cubic TiMn$_2$O$_4$ in No. 227, P = 10 GPa; GGA-PBEsol; theoretical band gap: 0.00 eV
orthorhombic ordered PbS$_{0.75}$Se$_{0.25}$ in No. 65, +3% (001) biaxial strain; GGA-PBE; theoretical band gap: 0.29 eV
trigonal InCl$_3$ in No. 164, P = 12 GPa; HSE06@PBE; theoretical band gap: 1.66 eV
anti-K2NiF4-type Ca$_4$P$_2$O, +1.5% (110) biaxial strain; rev-vdW-DF2; theoretical band gap: 1.33 eV
SnTiS$_4$, ultrathin sheet; GGA-PBE (remark: doubtful: the gap is so narrow that the bands may be crossed or inverted); theoretical band gap: 0.09 eV
O3-NaCoO2 in R-3m; vdW-DF2; theoretical band gap: 1.00 eV
AlBN2 in R3m, +2% biaxial strain in the (0001) plane; GGA-PBE; theoretical band gap: 3.26 eV
ordered Sn$_{0.5}$Ge$_{0.5}$Se$_2$, ultrathin sheet; LDA; theoretical band gap: 0.17 eV
4H-GeC, -2% (0001) biaxial strain; GW (G₀W₀@PBE); theoretical band gap: 2.72 eV
tetragonal GaGeSbTe$_4$ in No. 119, constrained to the ScGeSbTe$_4$ lattice; HSEsol; theoretical band gap: 0.00 eV
VNb$_2$Mo$_3$S$_{12}$, ultrathin sheet; MS2; theoretical band gap: 0.00 eV
GeSi2N4 in Pm; HSE06@PBE; theoretical band gap: 5.07 eV
tetragonal ZrPbO$_3$ in No. 99; HSE06; theoretical band gap: 3.18 eV
α-alane (AlH$_3$), -1.6% (0001) biaxial strain; GW (G₀W₀@PBE); theoretical band gap: 4.33 eV; vs expt.: unstrained AlH3 (R-3c): optical gap = 3.72 eV (powder, UV-vis diffuse reflectance absorption edge)
tetragonal Zn$_6$S$_5$Se in No. 115; HSE06+D3(BJ); theoretical band gap: 3.17 eV
ScSbSe$_2$Te, ultrathin sheet, +2% equibiaxial in-plane strain; rSCAN; theoretical band gap: 1.24 eV
TaNb5Mo6Al4 in C2, +2.4% biaxial strain in the (001) plane; r²SCAN; theoretical band gap: 0.00 eV
B2 GaNi in No. 221, -3% (110) biaxial strain; revTPSS; theoretical band gap: 0.00 eV
ZrMoSe5 in Pm, at 2.5 GPa; GGA-PBEsol; theoretical band gap: 0.00 eV
cubic K$_3$Sb; HSE06; theoretical band gap: 1.48 eV; vs expt.: band gap = 1.4 eV (cubic, p-type photocathode)
tetragonal PtRh in No. 123, +1.6% (110) biaxial strain; MS2; theoretical band gap: 0.00 eV
CsAuSe in Cmcm; PBE0; theoretical band gap: 3.01 eV
rock-salt NaBr in No. 225; GW (G₀W₀@LDA); theoretical band gap: 6.55 eV; vs expt.: band gap = 7.5 eV (NaCl structure)
tetragonal ordered CdS$_{0.5}$Se$_{0.5}$ in No. 115, +2% uniaxial strain parallel to [100]; HSE06@PBE; theoretical band gap: 1.47 eV
trigonal Mo$_2$ZrO$_8$ in No. 164, -1.5% (0001) biaxial strain; PBE+D3(BJ); theoretical band gap: 3.14 eV
monoclinic GaAlSc$_2$Cd$_2$O$_8$ in No. 6; HSE06; theoretical band gap: 3.57 eV
galena (PbS), P = 4 GPa; WC; theoretical band gap: 0.00 eV; vs expt.: PbS (NaCl type, Fm-3m) at ambient pressure: band gap = 0.42 eV
cubic Li$_3$As in No. 225; r2SCANh; theoretical band gap: 2.08 eV
InGaAsSb in Pm, +4.5% shear strain between [100] and [010]; PBE+D3; theoretical band gap: 0.00 eV
monoclinic ordered InSe$_{0.5}$S$_{0.5}$ in No. 6; HSE06@PBE; theoretical band gap: 1.18 eV
trigonal Pt$_2$SnS$_3$Se$_3$ in No. 156, under uniaxial strain of +1.5% in the [11-20] direction, other dimensions fixed; LDA; theoretical band gap: 0.21 eV
tetragonal Ga$_4$Pt$_4$YLa in No. 99, +1% (001) biaxial strain; GGA-PBEsol; theoretical band gap: 0.00 eV